{"compound": "PbS (lead sulfide)", "space_group": "Amm2, orthorhombic", "system": "+1.5% (001) biaxial strain", "method": "HSE06", "atomic volume [A^3/atom]": 33.6, "measured": "unstrained PbS (Fm-3m): volume 25.91 Å³/atom (150 K, diffraction)"}
{"compound": "VRh3", "space_group": "Pm-3m", "system": "+0.8% biaxial strain in the (111) plane", "method": "r2SCAN", "mean density of states in a window of roughly ±0.2 eV centred on E_F [states/eV per atom]": 0.567, "average electron speed at the Fermi level [10⁵ m/s]": 5.024, "strain energy [meV per atom]": 3.218, "mean biaxial stress (tension positive) [GPa]": 4.792}